First-principles data

formula & symmetry & case & theory & remark & result & experimental value \\
\hline
B2 AlPd & - & (001) plane strained biaxially by +1.2% & r²SCAN & - & density of states within about 0.2 eV of the Fermi level 0.301 states/eV per atom; mean Fermi velocity 10.95 10⁵ m/s & - \\
GaSr₂O₄ & I4/mmm & - & HSE06 & - & lowest optical phonon at the zone centre (negative if imaginary) 106.3 cm⁻¹ & - \\
mercury monoxide & R3m & - & PBEsol & - & volume 17 Å³/atom & HgO (Imm2): volume = 16.13 Å³/atom (diffraction) \\
PbGe4SSe4 & R3m & - & HSE06 & - & volume 24 Å³/atom & - \\
BiLi₁₂Sb₃ & Pm3̄m & - & PBEsol & - & electron effective mass 0.32 m_e & - \\
Al₂AgAu & P4/mmm & - & r²SCAN & - & density 9.116 g/cm³; mean distance to the nearest neighbour 2.781 Å; lattice constant a 3.388 Å; lattice constant c 5.696 Å; mean distance from the Au site to its 8 nearest neighbours 2.776 Å & - \\
Ag₄KCsRb₂S₄ & C2/m & (100) plane strained biaxially by -1% & r²SCAN & - & lowest optical phonon at the zone centre (negative if imaginary) 45.82 cm⁻¹ & - \\
ScInN2 & R-3m & at 5 GPa & r²SCAN & without LO-TO splitting & highest zone-center phonon 617 cm-1 & - \\
Al2TeS & C2/m & - & TASK & - & electron effective mass 0.48 m_e & - \\
lead(II) zirconate & P2₁/m & 8 GPa & r²SCAN & - & volume 13 Å³/atom & PbZrO3 (Pbam) at ambient pressure: volume = 14.25 Å³/atom (300 K, diffraction) \\
Pt₂CoMn₉ & P3̄m1 & - & r²SCAN & not the ground state & magnetic moment 2.7 μB/atom & - \\
AlGaScN₃ & Imm2 & - & PET-OMat-S (machine-learned potential) & - & volume 10 Å³/atom & - \\
Sn₅GeS₂Se₂Te₂ & Cm & - & r²SCAN & doubtful: the cell and its end members may not have kept one structure & energy of mixing from Ge3SSeTe and Sn3SSeTe in the Cm structure 11.34 meV/atom & - \\
AlGa₂P₃ & P3m1 & fixed Ga₂AlAs₃ cell & HSE06 & - & mean distance to the nearest neighbour 2.457 Å; mean distance from the P site to its 4 nearest neighbours 2.461 Å & - \\
WPtCaO₆ & P312 & - & PBEsol & - & static dielectric constant 16 & - \\
AuPtLa₂ & Amm2 & - & revTPSS & - & density of states within about 0.2 eV of the Fermi level 0.815 states/eV per atom; mean Fermi velocity 4.526 10⁵ m/s & - \\
KRhSe2 & R3m & +3% biaxial strain in the (0001) plane, other dimensions held & PET-OMAD-S (machine-learned potential) & - & energy relative to the unstrained cell 17.75 meV/atom; mean in-plane stress, positive in tension 4.031 GPa & - \\
AuPtTi & P4/nmm & - & PET-MAD-S 1.6 (machine-learned potential) & - & formation energy -0.8 eV/atom & - \\
Lu2S2Te & Immm & - & r2SCAN+SOC & - & volume 28 Å³/atom & - \\
Sr2CaAu & Amm2 & - & HSE06 & doubtful: it includes the strain energy of another functional's geometry & formation energy -0.3 eV/atom & - \\
CsScTe2 & P63/mmc & - & PBEsol & - & volume 34 Å³/atom & - \\
AgAlSeS & I212121 & - & PBEsol & - & electron effective mass 0.17 m_e & - \\
MgSr₅O₆ & C2/m & (100) biaxial strain, ε_∥ = +3%, ε_⊥ = 0 & r²SCAN & - & energy relative to the unstrained cell 19.73 meV/atom; mean in-plane stress, positive in tension 6.224 GPa & - \\
TiSi₃C₄ & R3m & - & rev-vdW-DF2 & - & calculated band gap 1.1 eV & - \\
Pd₂SrSi₂ & I4/mmm & - & r²SCAN & - & formation energy -0.8 eV/atom & - \\
Mo₂TiCN₂ & Cm & - & AM05 & - & density of states within about 0.2 eV of the Fermi level 0.190 states/eV per atom & - \\
AlIn3O4F4 & P3m1 & - & SevenNet-0 (machine-learned potential) & - & elastic Debye temperature 364.6 K & - \\
stannite ZnAg₂GeS₄ & - & - & AM05 & - & hole mass (harmonic mean over directions) 0.307 m_e & - \\
Al₂LiSc₃ & P4/mmm & - & LDA & - & volume 19 Å³/atom & - \\
Pt2B & P4/mmm & - & LDA & - & density of states within about 0.4 eV of the Fermi level 0.284 states/eV per atom & - \\
cubic zinc monosulfide & - & [110] axis strained uniaxially by +3% & r²SCAN & - & volume 20 Å³/atom & unstrained ZnS (F-43m): volume = 19.84 Å³/atom (diffraction) \\
Ga₂Hf₄CN & P3̄m1 & fixed Ti₄Ga₂CN cell & LAK & - & density of states within about 0.2 eV of the Fermi level 0.298 states/eV per atom & - \\